optB88-vdW predicts that Hf1 S1 Se1 (No. 164) (remark: without LO-TO splitting) has an ω_max(Γ) of 320 cm-1.
PBE+D3(BJ) predicts that Ge3 S4 Se2 (No. 164) (remark: without LO-TO splitting) has an ω_max(Γ) of 388 cm-1.
PBEsol+D3(BJ) predicts that ordered HgTe0.25Se0.75 (No. 215) (remark: without LO-TO splitting) has an ω_max(Γ) of 174 cm-1.
PBE+D3 gives antifluorite Mg2Sn (No. 225) (remark: without LO-TO splitting) an ω_max(Γ) of 214 cm-1. When it is measured, the highest zone-centre phonon is 221 cm⁻¹ (antifluorite, ceramic, 300 K, Raman spectroscopy).